First-principles data

Within r²SCAN, Ba2ZnMoO6 (space group Fm-3m) is found to have a calculated min. direct gap of 2.698 eV.
Within evGW0@r2SCAN, MgCdZnSe₃ (space group No. 186) (under 1.5 GPa pressure) is found to have a calculated min. direct gap of 2.528 eV and a median photon energy of the optical transitions of 7.045 eV.
SnH₃Br (space group No. 31) was studied in HSE06+D3(BJ), where its calculated min. direct gap equals 4.847 eV.
Within HSE06, Hg₃CdS₄ (space group No. 38) (fixed Hg₃ZnS₄ cell) is found to have a calculated min. direct gap of 0.908 eV.
Within HSE06, CaInBr3 (space group R3m) is found to have a calculated min. direct gap of 4.500 eV, a GH of 8.10 GPa, a Hill Young's modulus EH of 20.94 GPa, a C11 of 28.40 GPa, a C12 of 11.52 GPa and a C13 of 12.25 GPa.
CdSnHg4Zn2Te8 (space group Cm) was studied in HSE06, where its calculated min. direct gap equals 0.677 eV.
Within r²SCAN, MgBi2O6 (space group C2/m) is found to have a calculated min. direct gap of 0.351 eV. Experiment gives MgBi2O6 (P42/mnm) an optical gap of 1.8 eV (diffuse reflectance).
Be₂Ag₄SiGeS₈ (space group No. 38) was studied in LAK, where its calculated min. direct gap equals 1.673 eV.
Within HSE06, Pb2GeSe4 (space group P21/m) (on the lattice of Ba2GeSe4) is found to have a calculated min. direct gap of 1.617 eV. In experiments on unstrained Pb2GeSe4 (I-43d), the band gap is 1.42 eV (optical).
Within DD-PBE0, Ag₂ZnSiO₄ (space group No. 7) ((010) plane strained biaxially by +1.5%) is found to have a calculated min. direct gap of 2.653 eV.
Within vdW-DF2, SiC₂N₄ (space group No. 224) ((001) plane strained biaxially by +3%) is found to have a calculated min. direct gap of 3.709 eV.
Within r²SCAN, C₇H₅P (space group No. 7) ([010] axis strained uniaxially by -0.5%) (remark: doubtful: the cell may not be fully relaxed) is found to have a calculated min. direct gap of 3.522 eV.
Within HSE06, CaTiAs₂O₈ (space group No. 147) is found to have a calculated min. direct gap of 3.855 eV and a median photon energy of the optical transitions of 9.040 eV.
Within PBEsol+D3, K2NiF4-type Ca2GeO4 (space group I4/mmm) (-0.75% biaxial strain in the (100) plane) is found to have a calculated min. direct gap of 3.743 eV.
Within GW (G0W0 from PBE), SnGe₃O₈ (space group No. 12) (uniaxial strain ∥ [100]: +2%, transverse dimensions constant) is found to have a calculated min. direct gap of 2.897 eV.
Within DSH, C₈H₇BrO₂ (space group No. 2) (under 4 GPa pressure) is found to have a calculated min. direct gap of 4.254 eV.
Within r2SCANh, C10H10Cl2CdN6O2 (space group P-1) is found to have a calculated min. direct gap of 3.770 eV.
Within DD-r2SCANH, C₁₀H₄N₂S₂ (space group No. 2) ((010) plane strained biaxially by -0.5%) is found to have a calculated min. direct gap of 4.039 eV.
Within HSE06, Cd2Zn3STe4 (space group R3m) (+6.75% shear strain between [1-100] and [11-20]) is found to have a calculated min. direct gap of 1.043 eV, a strain energy Es of 6.911 meV atom⁻¹ and a tangential stress of 1.088 GPa.
Within evGW@r2SCAN, Cs2RbAsF6 (space group Fm-3m) is found to have a calculated min. direct gap of 7.660 eV and a median photon energy of the optical transitions of 16.39 eV.
Within HSE06+D3, C₂Cl₄N₃P (space group No. 63) ((010) plane strained biaxially by -0.75%) is found to have a calculated min. direct gap of 4.966 eV, a strain energy Es of 0.210 meV atom⁻¹ and a direction-averaged in-plane stress σip (positive for tension) of -0.103 GPa.
vacancy-ordered double perovskite Cs₂TeBr₆ was studied in HSE06, where its calculated min. direct gap equals 3.026 eV and its harmonic average of the effective mass of holes over crystal directions equals 1.865 mₑ.
Within HSE06, Sr₂TiPbO₆ (space group No. 146) (fixed Sr₂ZrPbO₆ cell) is found to have a calculated min. direct gap of 2.856 eV.
Within r2SCAN+D3(BJ), C₆H₈N₂O₂Se (space group No. 14) is found to have a calculated min. direct gap of 3.006 eV.
Within MN12-SX, RaPtCl₆ (space group No. 166) ((0001) plane strained biaxially by +0.75%) is found to have a calculated min. direct gap of 3.328 eV and a median photon energy of the optical transitions of 9.419 eV.
Within r2SCAN+D3(BJ), C₅FeO₅ (space group No. 15) (under 3 GPa pressure) is found to have a calculated min. direct gap of 3.768 eV.
CaAgTeF (space group P4/nmm) (+1% uniaxial strain along [001], other dimensions held) was studied in HSE06, where its calculated min. direct gap equals 2.116 eV, its strain energy Es equals 0.333 meV atom⁻¹ and its uniaxial stress σ (positive in tension) equals 0.735 GPa.
Within HSE12s, Hf2SnS4Se2 (space group P3m1) (at 1 GPa) is found to have a calculated min. direct gap of 2.077 eV.
Within LAK, MgZnTe₂ (space group No. 31) is found to have a calculated min. direct gap of 2.511 eV.
Y₂In₄O₉ (space group No. 8) ((001) plane strained biaxially by +2%) was studied in HSE06, where its calculated min. direct gap equals 3.018 eV.
Ba₂ZnS₃ (space group No. 62) ((001) plane strained biaxially by +0.8%) was studied in GW (G0W0 from r2SCAN), where its calculated min. direct gap equals 3.252 eV. In the lab, unstrained Ba2ZnS3 (Pnma) shows a band gap of 3.18 eV (powder, optical absorption spectrum).
MgAl₂GeO₆ (space group No. 146) was studied in PBEsol, where its calculated min. direct gap equals 4.422 eV.